Computed values

Q: What does DFT (r2SCAN) give for the neutral indium self-interstitial in Ba3In4Ge2 in No. 12 (calculated in a cell of 27 atoms)?
A: The D(E) averaged from about 0.4 eV below to about 0.4 eV above E_F is 0.385 states/eV per atom.

Q: What does r2SCAN+SOC give for magnesium-site lead in MgYAu2 in No. 194 (1/8 substitution)?
A: The D(E) averaged from about 0.4 eV below to about 0.4 eV above E_F is 0.475 states/eV per atom.

Task: estimate the HSE06+BSE result for a Cu2CdGeS3Se(010) slab in No. 8 (slab thickness = 3.9 Å).
Answer: binding energy E_b of the lowest-energy direct exciton 1.480 eV and E_opt (first bright exciton) 1.879 eV

Q: What does rMS-RPBEl give for an AgIn5(110) slab in No. 123 (slab thickness = 9.2 Å) (remark: doubtful)?
A: The D(E) averaged from about 0.2 eV below to about 0.2 eV above E_F is 0.418 states/eV per atom.

Task: estimate the hybrid DFT (HSE06) result for Ba2CaSnTe4 in No. 10.
Answer: CBM effective mass 0.39 mₑ

Q: What does mBEEF give for ruthenium-site platinum in Mg3Ru2Ga3 in No. 189 (1/6 substitution) (remark: doubtful: it includes the strain energy of another functional's geometry)?
A: The substitutional energy is -0.9 eV.

Task: estimate the SevenNet-0 (machine-learned potential) result for Hf3ScAs2 in No. 115.
Answer: volume per atom 19 Å³ per atom

Task: estimate the DFT (PBEsol) result for MgMnP in P4/nmm.
Answer: volume per atom 14 Å³ per atom

Q: What does DFT (PBEsol) give for BaSrCu2O3 in No. 2?
A: The volume per atom is 19 Å³ per atom.

Q: What does DFT (LDA) give for a two-dimensional crystal of GeSeTe in No. 25 (5 layers thick) (remark: doubtful)?
A: The vacuum work function is 4.5 eV.

Q: What does HISS give for a thin film exposing the (110) face of LaAgCu (~8 Å thick, indexed on the ordered crystal's axes)?
A: The calculated E_g is 0.0 eV.

Q: What does r2SCAN+SOC give for the neutral zirconium vacancy (next to 8 In, 1 Mg and 3 Zr) in MgZr5In6 in No. 2 (24-atom supercell, elemental reference states) (remark: doubtful: it includes the strain energy of another functional's geometry)?
A: The defect formation energy is 1.2 eV.

Task: estimate the DFT (PBEsol) result for MoPt2 in No. 71.
Answer: volume per atom 15 Å³ per atom
In the lab, it shows a volume of 14.77 Å³/atom (diffraction).

Task: estimate the DFT (PBEsol) result for Cu3Zn in No. 194.
Answer: volume per atom 12 Å³ per atom

Task: estimate the OFR2 result for Ir substituting for Co in Fe6CoGe in P4/mmm (1 in 4) (remark: doubtful: it includes the strain energy of another functional's geometry).
Answer: substitutional energy 0.2 eV

Task: estimate the hybrid DFT (HSE06) result for the neutral sulfur vacancy (next to 1 Cu, 2 Mg and 1 Sn) in MgCuSnS4 in No. 74 (calculated in a cell of 28 atoms).
Answer: D(E) averaged from about 0.4 eV below to about 0.4 eV above E_F 0.432 states/eV per atom

Task: estimate the vdW-DF-cx result for the (10-10) surface of CaLa2Ag6 in P6/mmm (7.1 Å film).
Answer: vacuum work function 3.2 eV

Q: What does r2SCAN+D3(BJ) give for a neutral aluminum-on-arsenic antisite (site 3 of 7) in InGa3Al3As7 in No. 160 (calculated in a cell of 42 atoms) (remark: doubtful: the moment doesn't fit the electron count, so bands are partly filled on this k-mesh)?
A: The calculated widest DOS gap near the Fermi level E_F is 0.207 eV and the calculated gap between the highest occupied and lowest unoccupied levels is 0.000 eV.

Task: estimate the PET-OMAD-S (machine-learned potential) result for Mo4BSi in P4/mcc.
Answer: volume per atom 13 Å³ per atom

Q: What does DFT (r2SCAN) give for a β′-AgCd(110) slab (slab thickness = 14.1 Å) (remark: doubtful: the cells may differ in a second way, such as a distortion that only some of them made, so their differences needn't come from the stated change)?
A: The vacuum work function is 4.3 eV.

Q: What does DFT (r2SCAN) give for Mg3Au2InGe3 in No. 8 (remark: doubtful: it includes the strain energy of another functional's geometry)?
A: The mixing energy relative to Mg3Au2Ge4 and Mg3Au2In4 in the C2/m structure is -12.97 meV atom⁻¹.

Q: What does DFT (r2SCAN) give for CoNi2Cu in No. 123?
A: The D(E) averaged from about 0.2 eV below to about 0.2 eV above E_F is 0.711 states/eV per atom, the ⟨v_F⟩ is 3.994 10⁵ m/s, the spin polarization near the Fermi level is -61.12 %, the G_VRH is 85.45 GPa, the Hill-averaged Young's modulus is 224.3 GPa and the elastic stiffness c11 is 351.4 GPa.

Q: What does DFT (PBEsol) give for CoNiCu3Al5 in P4mm?
A: The net magnetization is 0.0 μ_B/atom.

Q: What does DFT (PBEsol) give for a La2NiTiO6(11-20) slab in No. 148 (slab thickness = 8.3 Å) (remark: not the ground state)?
A: The net magnetization is 0.2 μ_B/atom.